We ran optPBE-vdW on Au1 Ga2 La1 Rh1 in P4/nmm and found that its volume is 21 Å³ per atom.
We ran r²SCAN on Nb2 P4 Si4 Ta1 W1 in I4mm and found that its volume is 15 Å³ per atom.
We ran r²SCAN on Ge1 Pb1 Sn2 in P-6m2 and found that its volume is 34 Å³ per atom.
We ran SevenNet-l3i5 (machine-learned potential) on Ge4 Pb1 S2 Te3 in Cm and found that its volume is 27 Å³ per atom.
We ran rev-vdW-DF2 on Bi4 S1 Se3 Te2 in R3m and found that its volume is 30 Å³ per atom.
As measured, C2H9N4O4P (Cc) has a volume of 9.31 Å³/atom (293 K, diffraction). We ran rVV10 on C2H9N4O4P in Cc and found that its volume is 9 Å³ per atom.
We ran r²SCAN on Pd2 Yb1 in Fd-3m and found that its volume is 18 Å³ per atom.
We ran SOGGA on Mo3 Ru2 V4 in P-3m1 (at 8 GPa) and found that its volume is 13 Å³ per atom.